DFT results

Compound, Space group, System, Theory, Remark, Result, measured
orthorhombic Pr4As3Se, Cmmm, -, DFT-r2SCAN, 4f moments left out, magnetization M 0.0 μB/atom, -
hexagonal KZnAs, P63/mmc, (0001) surface, r2SCAN+rVV10, may be polar, surface energy 0.9 J m⁻², -
Co2Si-type distrontium germanide, -, -, optB86b-vdW, -, average volume per atom 33 Å³ per atom, volume = 33.67 Å³/atom (diffraction)
LaNi2B2, C2/c, -, DFT-r2SCAN, -, formation energy -0.5 eV per atom, -
Hf4TaN4, I4/m, -, r2SCAN+rVV10, -, average volume per atom 12 Å³ per atom, -
monoclinic Al2Te4O11, P21/c, -, DFT-r2SCAN, -, clamped-ion permittivity ε_∞ computed with the r2SCAN functional 3.88, -
orthorhombic Hg2ZnS3, Cmc21, -, the Wannier-Mott model (on r2SCAN's masses and permittivity), by the Wannier-Mott model, calculated exciton binding energy E_b accounted for in the optical band gap 0.01 eV, -
Ba3WO6, Fm-3m, -, r2SCANh, -, magnetization M 0.0 μB/atom, -
tetragonal FeCoAl4, P4/mmm, -, "Meep, on r2SCAN", -, wire-grid polarizer extinction ratio at 248 nm 34.1 dB; transmission of the wire grid at 248 nm 50 %, -
monoclinic Lu2CoGe2, C2/m, -, "PBEsol, quasi-harmonic to first order", -, "orientationally averaged linear TEC α at T = 300 K (GGA-PBEsol) 10.4 ppm/°C; average α_L (PBEsol, 300–1000 K) 10.9 ppm/°C; mode-averaged Grüneisen parameter at 300 K calculated with the PBEsol functional 1.52; thermal pressure coefficient αK_T at 300 K (PBEsol) 3.40 MPa/K", -
orthorhombic Y12Cu5In, Immm, -, revTPSS, -, ρ_calc 5.48 g/cc; DOS(E_F) 0.85 per eV per atom, -
Chevrel-phase Mo3Se4, -, -, G0W0 from r2SCAN, -, quasiparticle band narrowing at the Fermi energy (G₀W₀ on top of r²SCAN) 1 %; G0W0 occupied bandwidth (r2SCAN starting point) 5.69 eV; quasiparticle renormalization factor Z at E_F from G₀W₀ on top of r²SCAN 0.657, -
rhombohedral Y3InO6, R-3, -, DFT-HSE06, -, magnetization M 0.0 μB/atom, -
CaSc2O4, Cmcm, -, Boltzmann equation in r2SCAN, -, fractional contribution of intermode tunnelling to κ_ph at T = 300 K from the phonon Boltzmann equation in r2SCAN 5.19 %; r2SCAN anisotropy ratio (max/min) of the lattice thermal conductivity κ_L at 300 K 1.62; r2SCAN phonon thermal conductivity κ_ph in the direction of poorest heat conduction at 300 K 8.48 W/(m·K); mode-averaged phonon linewidth normalized by frequency at 300 K with the r2SCAN meta-GGA 1.6 %; average lattice thermal conductivity at 300 K from the Boltzmann transport equation with r2SCAN 10.81 W/(m·K), -
monoclinic Ti4TaC4, C2/m, spin-orbit: if heavy, "Ziman's formula (on r2SCAN's electron-phonon coupling, with PBEsol's spin-orbit correction)", -, "phonon-limited TCR at 300 K (r2SCAN, including any SOC correction) 0.494 % per K", -
Dy3Rh2In3, Cmcm, -, r2SCAN+rVV10, -, ρ_calc 9.55 g/cc; signed distance to the hull of all other phases (positive above) 98 meV per atom, -